{"formula": "wakefieldite-(Nd) (NdO4V)", "xc": "r2SCAN", "formation energy [eV per atom]": -3.25}
{"formula": "MnVO3", "sg": "Pna21", "xc": "r2SCAN", "formation energy [eV per atom]": -2.38}
{"formula": "hessite (Ag2Te)", "xc": "PBE", "formation energy [eV per atom]": -0.06, "observed": "formation enthalpy -37.2 kJ/mol, or -0.129 eV/atom (298 K)"}
{"formula": "LiMn2Ge", "sg": "Cmcm", "xc": "r2SCAN", "formation energy [eV per atom]": -0.22}
{"formula": "Cl2Co", "sg": "P4_2/nmc", "xc": "r2SCAN+U+rVV10", "formation energy [eV per atom]": -0.99, "observed": "Cl2Co (R-3m): formation enthalpy -313 kJ/mol (298 K, assessed thermochemical data)"}
{"formula": "AlCsMo2O8", "sg": "P-3m1", "xc": "PBE", "formation energy [eV per atom]": -2.30}
{"formula": "ZrTi2O2", "sg": "Cmmm", "xc": "r2SCAN", "formation energy [eV per atom]": -2.32}
{"formula": "ThBi2", "sg": "P4/nmm", "xc": "r2SCAN", "formation energy [eV per atom]": -0.68}
{"formula": "GeMn3Rh4", "sg": "I4/mmm", "xc": "r2SCAN", "formation energy [eV per atom]": -0.54}
{"formula": "BGaS4Zn", "sg": "I-4", "xc": "r2SCANh", "formation energy [eV per atom]": -0.75}
{"formula": "Sm2Pt2Sb", "sg": "P4/mbm", "xc": "PBE", "formation energy [eV per atom]": -1.08}
{"formula": "GeTe3Tl3", "sg": "P-1", "case": "NM calculation", "xc": "r2SCAN+rVV10", "formation energy [eV per atom]": -0.26}
{"formula": "NaCl-type NTb", "xc": "r2SCAN", "formation energy [eV per atom]": -1.94, "observed": "formation enthalpy -350 kJ/mol, or -1.8 eV/atom (powder, 298 K, oxide melt solution calorimetry)"}
{"formula": "LuO4Ta", "sg": "P2_1", "xc": "PBE", "formation energy [eV per atom]": -3.14}
{"formula": "Br2OV2", "sg": "I4/mmm", "xc": "r2SCAN+rVV10", "formation energy [eV per atom]": -1.49}
{"formula": "GeNb9Ni4", "sg": "I4/mcm", "xc": "r2SCAN", "formation energy [eV per atom]": -0.23}